Calculated properties

MS2 run on Zr5Ge3 in P63/mcm finished: lattice constant a = 8.037 Å, lattice constant c = 5.582 Å; vs expt.: a = 8.01 Å (D8_8)
revPBE run on CuAl2O4 in Fd-3m finished: lattice constant a = 8.219 Å; vs expt.: a = 8.08 Å (powder X-ray diffraction at room temperature)
MS2 run on D03-ordered Fe3Al finished: lattice constant a = 5.635 Å; vs expt.: a = 5.79 Å (295 K, room-temperature experimental value quoted from earlier work)
optB86b-vdW run on α-WB finished: lattice constant a = 3.136 Å, lattice constant c = 16.931 Å; vs expt.: a = 3.11, c = 16.92 Å (tetragonal)
rVV10 run on CsDyCdSe3 in Cmcm finished: lattice constant a = 4.303 Å, lattice constant b = 15.856 Å, lattice constant c = 11.206 Å; vs expt.: a = 4.242, b = 15.827, c = 11.083 Å (153 K, diffraction, on the paper's own axes)
DFT-r2SCAN run on Ba(N3)2 in P21/m finished: lattice constant a = 5.451 Å, lattice constant b = 4.389 Å, lattice constant c = 9.634 Å, cell angle β = 99.24 degrees; vs expt.: a = 5.448, b = 4.399, c = 9.613 Å (single crystal, single-crystal X-ray diffraction, on the paper's own axes)
vdW-DF3-opt2 run on MoBr3 in Pmmn finished: lattice constant a = 6.000 Å, lattice constant b = 11.324 Å, lattice constant c = 6.549 Å; vs expt.: a = 6.077, b = 11.442, c = 6.605 Å (298 K, diffraction, on the paper's own axes)
r²SCANh run on RbSb in P212121 finished: lattice constant a = 7.229 Å, lattice constant b = 7.411 Å, lattice constant c = 12.898 Å; vs expt.: a = 7.315, b = 7.197, c = 12.815 Å (on the paper's own axes)
HSE06+D3 run on Tl2CdSnSe4 in I-42m finished: lattice constant a = 7.903 Å, lattice constant c = 6.806 Å; vs expt.: a = 8.049, c = 6.857 Å (polycrystal, powder X-ray diffraction)
vdW-DF3-opt2 run on Tl2BiP2S7 in C2/c finished: lattice constant a = 23.047 Å, lattice constant b = 6.684 Å, lattice constant c = 18.383 Å, cell angle β = 121.02 degrees
vdW-DF-cx run on Fe2(SeO3)3 in P63/m finished: lattice constant a = 7.852 Å, lattice constant c = 7.349 Å; vs expt.: a = 7.872, c = 7.326 Å (293 K, diffraction)
vdW-DF2 run on Ta5Ge3 in I4/mcm finished: lattice constant a = 6.799 Å, lattice constant c = 12.346 Å; vs expt.: a = 6.599, c = 12.01 Å (α)